Simulation summary

tetragonal Ti2FeIr2PdAl2 [P-4m2, #115], +2% (001) biaxial strain by WC => magnetic moment 0.07 μB/atom
MgZnHgCl6 [Cm] by LMBJ (remark: doubtful) => hole mass (harmonic mean over directions) 1.524 m_e
monoclinic ordered Pd5Zn0.5Cd0.5 [C2/m, #12] by HISS => density of states within about 0.4 eV of the Fermi level 0.698 states/eV per atom
NiAs-type CoS [P63/mmc, #194] by hybrid DFT (HSE06) => volume 12.2 Å³/atom [measured: volume = 12.66 Å³/atom (diffraction)]
tetragonal BeGaAlTe4 [I-4, #82], +1.6% (001) biaxial strain by hybrid DFT (HSE06) (remark: without LO-TO splitting) => highest zone-center phonon 446 cm-1
trigonal WTaN2 [P3m1, #156] by hybrid DFT (HSE06) => density of states within about 0.2 eV of the Fermi level 0.594 states/eV per atom, mean Fermi velocity 3.191 10⁵ m/s
tetragonal Li2CuAsS4 [I-42m, #121] by HISS => volume 19.2 Å³/atom
trigonal ordered MgS0.5Te0.5 [P3m1, #156] by PET-OMat-S (machine-learned potential) => formation energy -1.09 eV/atom
tetragonal SrCo2Ge2 [I4/mmm, #139], fixed SrRu2Ge2 cell by DFT (PBEsol) => magnetic moment 0.20 μB/atom
monoclinic Nb6Pt3CuNi2 [C2/m, #12] by DFT (LDA) (remark: doubtful: it includes the strain energy of another functional's geometry) => formation energy -0.37 eV/atom
monoclinic ordered SrLuCuSe1.5S1.5 [Cm, #8], uniaxial strain ∥ [010]: -1.5% by DFT (r2SCAN) => static dielectric constant 14.4
monoclinic Ca6S5 [C2/m, #12] by DFT (LDA) (remark: doubtful: the gap is so narrow that the bands may be crossed or inverted) => calculated band gap 0.10 eV
Zr2PdH2 [I4/mmm] by DFT (r2SCAN) (remark: without LO-TO splitting) => highest zone-center phonon 1179 cm-1
hexagonal Y2Cu2Te [P-6m2, #187] by DFT (PBEsol) => density of states within about 0.2 eV of the Fermi level 0.623 states/eV per atom, shear modulus (Hill average) 22.29 GPa, Young's modulus (Hill average) 61.07 GPa, elastic constant C11 116.4 GPa, elastic constant C12 67.50 GPa, elastic constant C13 54.66 GPa
trigonal Cr2WRh9 [P-3m1, #164] by WC => magnetic moment 0.26 μB/atom
monoclinic wolframite ScNbO4, uniaxial strain ∥ [001]: +1% by HISS => calculated band gap 6.07 eV [measured: ScNbO4 (P2/c): optical gap = 4.8 eV (from a fit with excitons, not a Tauc plot, at room temperature, by diffuse reflectance, on a powder)]
LiCa2AgBr6 [R3], +3% uniaxial strain along [1-100] by sX-LDA => calculated band gap 4.36 eV
tetragonal TaCu5Al4 [P4/mmm, #123], fixed TaRu5Al4 cell by DFT (PBEsol) => calculated band gap 0.00 eV
trigonal W2TiMoSe8 [P3m1, #156] by rVV10 => lowest optical phonon at the zone centre (negative if imaginary) 14.31 cm⁻¹
rhombohedral ordered BaGa0.5Al0.5 [R3m, #160], +3% (0001) biaxial strain by PET-OMat-S (machine-learned potential) => volume 43.1 Å³/atom
monoclinic ordered Sn0.25Si0.5Ge0.25 [Cm, #8] by vdW-DF3-opt2 => calculated band gap 0.17 eV
triclinic CsRbHOCl [P1, #1], +1.5% biaxial (001) strain at constant perpendicular cell length by evGW0@r2SCAN => calculated band gap 6.01 eV
trigonal K3LuBi2O8 [P-3m1, #164] by DFT (PBEsol) => lowest optical phonon at the zone centre (negative if imaginary) -79.77 cm⁻¹, mean electronic relative permittivity 4.353, long-wavelength refractive index (mean over directions) 2.086
hexagonal Ni6Ge2Si [P-62m, #189] by PET-OMat-S (machine-learned potential) => lowest optical phonon at the zone centre (negative if imaginary) 112.0 cm⁻¹
tetragonal AgIn2AsS2 [I-4m2, #119] by DFT (LDA) => elastic constant C44 24.75 GPa, Poisson's ratio (Hill average) 0.366, longitudinal speed of sound in a polycrystal 4.147 km/s, transverse speed of sound in a polycrystal 1.909 km/s, elastic Debye temperature 220.6 K
tetragonal ordered GaP0.4As0.6 [I-4m2, #119] by hybrid DFT (HSE06) => calculated smallest direct gap 1.905 eV [measured: GaP0.4As0.6 (alloy, F-43m): band gap = 1.91 eV (300 K)]
orthorhombic Sn2Pb3Si3 [Amm2, #38] by MACE-MPA-0 (machine-learned potential) => elastic Debye temperature 133.4 K
monoclinic Cs2Cd2SSe2 [C2/m, #12], fixed Rb2Cd2SSe2 cell by RS-DDH => calculated band gap 2.97 eV
tetragonal ordered LaOBr0.5I0.5 [P4mm, #99] by SevenNet-l3i5+D3(BJ) (machine-learned potential) => highest zone-centre vibration of the computed cell 511.0 cm⁻¹
Na8Se3S [Pm-3m] by DFT (PBEsol) => volume 25.0 Å³/atom
rhombohedral ordered AlP0.4As0.4Sb0.2 [R3m, #160] by GW (G0W0 from HSE06) => calculated band gap 1.24 eV
tetragonal ordered Sr0.5Ca0.5MoO4 [I-4, #82] by DFT (r2SCAN) => volume 13.8 Å³/atom